{"compound": "(1 0 2)-oriented V3Ta2Si3 surface", "space_group": "No. 108", "method": "DFT (r2SCAN)", "surface energy [J/m²]": 2.7}
{"compound": "K2NiF4-type Ca2SiO4", "space_group": "I4/mmm", "system": "interstitial Al", "method": "r2SCAN, against HSE06's band edges", "defect's donor level, below the conduction-band bottom [eV]": 1.58, "defect's acceptor level, above the valence-band top [eV]": 4.55, "defect's deepest level, from the nearer band edge [eV]": 1.65}
{"compound": "calcite-type ScBO3", "space_group": "No. 167", "system": "start: r²SCAN", "method": "GW (G₀W₀@r2SCAN)", "calculated band gap [eV]": 7.6}
{"compound": "(0 1 0)-oriented beta-SnSe surface", "space_group": "No. 63", "method": "band alignment in G0W0 (on r2SCAN's bands)", "remark": "the crystal distorts in a learned potential", "ionisation energy by G0W0 [eV]": 4.90, "electron affinity by G0W0 [eV]": 4.21, "barrier for holes from InP by G0W0 at the most stable face [eV]": -1.09, "limiting barrier from InP by G0W0 [eV]": -1.09, "barrier for electrons from InP by G0W0 at the most stable face [eV]": 0.33, "measured": "SnSe (orthorhombic (GeS-type, Pnma)): ionisation energy = 4.92 eV ((100) face, XPS secondary cut-off), electron affinity = 4.03 eV ((100) face, photoemission plus optical absorption)"}
{"compound": "Ga2AgAsSe2", "space_group": "No. 9", "method": "a search for surface states (r2SCAN+rVV10)", "calculated part of the gap that surface states fill [eV]": 0.00, "calculated reach of filled surface states into the gap [eV]": 0.00, "calculated reach of empty surface states into the gap [eV]": 0.00}
{"compound": "Lu2Ge2O7", "space_group": "No. 12", "method": "DFT (LDA)", "volume [Å³ per atom]": 13, "measured": "Lu2Ge2O7 (P41212): volume = 12.57 Å³/atom (diffraction)"}
{"compound": "Al7W8TcO32", "space_group": "Cm", "method": "r2SCAN+U", "volume [Å³ per atom]": 10}
{"compound": "(2 0 -1)-oriented ordered SrHf0.125Zr0.875O3 surface", "space_group": "No. 2", "method": "DFT (r2SCAN)", "surface energy [J/m²]": 1.3}